Formula; Symmetry; Functional; ΔE_f [eV per atom]; experimental value
orthorhombic MgCr2O6; No. 38; r²SCAN+U; -2.1; -
monoclinic VAsO2; No. 12; r²SCAN+U; -1.6; -
trigonal Cs3Ca2HgF9; No. 164; DFT-r2SCAN; -3.2; -
orthorhombic BaIr2In5; No. 71; DFT-r2SCAN; -0.4; -
monoclinic RbNaTe5; No. 8; r²SCAN+rVV10; -0.5; -
orthorhombic Mn4AuZnN2; No. 38; DFT-r2SCAN; -0.4; -
Ba4GaN; C2/m; r²SCAN+rVV10; -0.5; -
monoclinic YB5O9; No. 14; DFT-r2SCAN; -2.8; -
cubic Cu3ZnFe4O12; No. 204; r²SCAN+U; -1.2; -
trigonal Sr3Cu4As4; No. 164; DFT-r2SCAN; -0.7; -
tetragonal Ti4MnPd; No. 123; DFT-r2SCAN; -0.2; -
tetragonal RhIrAl2; No. 123; DFT-r2SCAN; -1.1; -
rhombohedral Pu7PBr12; No. 148; r²SCAN+U; -1.8; -
tetragonal MgIr2Al2; No. 127; DFT-r2SCAN; -0.8; -
orthorhombic Cl; No. 64; r²SCAN+rVV10; -0.2; -
rhombohedral Na2BiPuO6; No. 146; r²SCAN+U; -2.0; -
monoclinic BaPbSn2Se4; No. 10; r²SCAN+rVV10; -0.9; -
hexagonal Sr4Mg3F14; No. 189; DFT-r2SCAN; -4.0; -
MoHS; P21/m; r²SCAN+rVV10; -0.4; -
TiCu4; I4/m; DFT-r2SCAN; -0.1; TiCu4 (Pnma): formation enthalpy -0.05731 eV/atom (calorimetry)
rhombohedral Cs4PCl; No. 166; r²SCAN+rVV10; -1.0; -
tetragonal LiRhGa5; No. 123; DFT-r2SCAN; -0.4; -
triclinic C11H23Cl2NSi2Ti; No. 2; r²SCAN+rVV10; -0.3; -
orthorhombic Sc4Sn; No. 74; DFT-r2SCAN; -0.3; -
hexagonal LaIrSnH2; No. 194; DFT-r2SCAN; -0.7; -
Sr3Mn2TcO9; P-3m1; r²SCAN+U; -2.5; -
trigonal Mg3Pd4Ga2; No. 164; DFT-r2SCAN; -0.6; -
orthorhombic Au3Ge2; No. 63; DFT-r2SCAN; 0.1; -
monoclinic Y7O6F9; No. 5; DFT-r2SCAN; -4.3; -
orthorhombic Eu2PdGe; No. 38; DFT-r2SCAN; -0.7; -
rhombohedral Sc3HfAl8; No. 160; DFT-r2SCAN; -0.5; -
Li2CdPuCl8; P2/m; r²SCAN+rVV10; -1.9; -